Calculated properties

| Crystal | Space group | Case | Method | Remark | Result | observed |
|---|---|---|---|---|---|---|
| WSSe | P-6m2, No. 187 | under biaxial strain of -1% in the (0001) plane | vdW-DF-cx | - | average electron effective mass 0.45 m₀ | - |
| TiSi2O6 | C222, No. 21 | P2-type order, 67% pairs of dissimilar atoms | MACE-MPA-0 (machine-learned potential) | - | E_f -3.0 eV per atom | - |
| Ga3PSb2 | P3m1 | - | PBEsol+D3(BJ) | - | near-Fermi-level density of states (DOS, window half-width ≈ 0.2 eV) 0.046 states/eV per atom | - |
| WVSi4 | P4/mmm | - | PBE | - | near-Fermi-level density of states (DOS, window half-width ≈ 0.2 eV) 0.313 states/eV per atom | - |
| Mn2Sb3V3O14 | R-3m | - | PBE+U | - | lattice parameter a 7.174 Å; cell length c 17.13 Å | - |
| RuCoInAl intermetallic | P4mm, No. 99 | - | TPSS | - | theoretical E_gap 0.0 eV | - |
| vanadium molybdenum nitride VMoN2 | P-3m1, No. 164 | - | PBEsol | - | E_f -0.9 eV per atom | - |
| yttrium indium aluminum nitride YInAlN3 | Imm2, No. 44 | at 8 GPa | HSE06@PBE | - | theoretical E_gap 2.7 eV | - |
| lead tin fluoride PbSnF4 | C222_1, No. 20 | under biaxial strain of +2% in the (010) plane | SCAN | - | theoretical E_gap 3.5 eV | unstrained PbSnF4 (fluorite, Fm-3m): band gap = 3.5 eV (quenched to room temperature) |
| scandium indium aluminum nitride Sc2InAlN4 | P4/mmm, No. 123 | -1% [001] uniaxial strain | PET-OMAD-S (machine-learned potential) | - | total energy per atom referenced to zero strain 0.960 meV atom⁻¹; σ (uniaxial, tension positive) -2.846 GPa | - |
| BaNCSCl | P2_1/m, No. 11 | +3% strain along the [010] axis, no transverse cell relaxation | PBE | - | theoretical lowest direct band-gap energy E_dir 4.312 eV | - |
| PbSnCS | R3m, No. 160 | in the PbSnCSe lattice | LDA | - | theoretical lowest direct band-gap energy E_dir 0.750 eV | - |
| Sc | P6/mmm, No. 191 | - | PBE | - | average volume per atom 25 A^3/atom | Sc (P63/mmc): volume = 25.00 Å³/atom (diffraction) |
| ScInY2O6 | R3 | - | PBEsol | doubtful | hole eff. mass (directional harmonic avg.) 2.931 m₀ | - |
| rubidium iron fluoride RbFeF3 | Pm-3m, No. 221 | - | RPBE | not the ground state | magnetization M 0.0 μB per atom | RbFeF3 (phase not stated): saturation moment per atom = 0.103 μB (1.46 K, weak spontaneous moment) |
| platinum hydride PtH4 | I4_1md, No. 109 | under biaxial strain of +2% in the (001) plane | PBEsol | - | out-of-plane strain ε_⊥ for the (001) orientation -2.900 % | - |